{"formula": "TaAgZn2", "sg": "P4mm", "xc": "PET-OMat-S (machine-learned potential)", "bulk modulus [GPa]": 112}
{"formula": "RbTlI2O6", "sg": "Pm", "xc": "PBEsol", "bulk modulus [GPa]": 28}
{"formula": "Cd3Hg2Zn2Se7", "sg": "R3m", "xc": "PBEsol", "bulk modulus [GPa]": 54}
{"formula": "Cs2Mg2AsSb", "sg": "P4mm", "xc": "PET-MAD-S 1.6 (machine-learned potential)", "bulk modulus [GPa]": 20}
{"formula": "ZrGa2Ge", "sg": "I4/mmm", "xc": "PET-OMAD-S (machine-learned potential)", "bulk modulus [GPa]": 103}
{"formula": "Ti4VC4", "sg": "I4/m", "xc": "PET-OMat-S (machine-learned potential)", "bulk modulus [GPa]": 201}
{"formula": "SrMgAuAg", "sg": "R3m", "xc": "MACE-MPA-0 (machine-learned potential)", "bulk modulus [GPa]": 36}
{"formula": "Na2SnZrSe4", "sg": "P2/m", "xc": "PBEsol", "bulk modulus [GPa]": 39}
{"formula": "Sc2CuGa3", "sg": "P3m1", "xc": "PET-OMat-S (machine-learned potential)", "bulk modulus [GPa]": 85}
{"formula": "Ta2RhRu", "sg": "P4/mmm", "xc": "PET-OMat-S (machine-learned potential)", "bulk modulus [GPa]": 235}
{"formula": "Hf5Au", "sg": "P4/mmm", "xc": "PBEsol", "bulk modulus [GPa]": 120}
{"formula": "Hg5Zn2Te7", "sg": "I-4m2", "xc": "PET-OMat-S (machine-learned potential)", "bulk modulus [GPa]": 35}
{"formula": "LaSc2S3", "sg": "P-3m1", "xc": "PET-OMat-S (machine-learned potential)", "bulk modulus [GPa]": 89}
{"formula": "NiAu3Al8", "sg": "Pm-3m", "xc": "HSE06", "bulk modulus [GPa]": 116}
{"formula": "ZrMo3C4", "sg": "I4/mmm", "xc": "PBEsol", "bulk modulus [GPa]": 324}
{"formula": "Sc5C3N", "sg": "P63mc", "xc": "PET-MAD-S 1.6 (machine-learned potential)", "bulk modulus [GPa]": 117}
{"formula": "Sc3SeP2", "sg": "Immm", "xc": "MACE-MPA-0 (machine-learned potential)", "bulk modulus [GPa]": 88}
{"formula": "OsPt4", "sg": "I4/m", "xc": "PBEsol", "bulk modulus [GPa]": 318}
{"formula": "In4NSb2As", "sg": "Pm", "xc": "SevenNet-l3i5 (machine-learned potential)", "bulk modulus [GPa]": 42}
{"formula": "CaGeTe2", "sg": "R-3m", "xc": "PET-OMat-S (machine-learned potential)", "bulk modulus [GPa]": 42}
{"formula": "Li3PTe4", "sg": "P-43m", "xc": "PET-OMAD-S (machine-learned potential)", "bulk modulus [GPa]": 8}
{"formula": "Nb2CdCl6", "sg": "C2/m", "xc": "r2SCAN+D3(BJ)", "bulk modulus [GPa]": 33}
{"formula": "InNbO4", "sg": "Cmcm", "experiment": "InNbO4 (P2/c): bulk modulus = 179 GPa (powder, synchrotron X-ray diffraction under pressure)", "xc": "r2SCAN", "bulk modulus [GPa]": 75}
{"formula": "CrGe2", "sg": "I4/mmm", "xc": "LDA", "bulk modulus [GPa]": 167}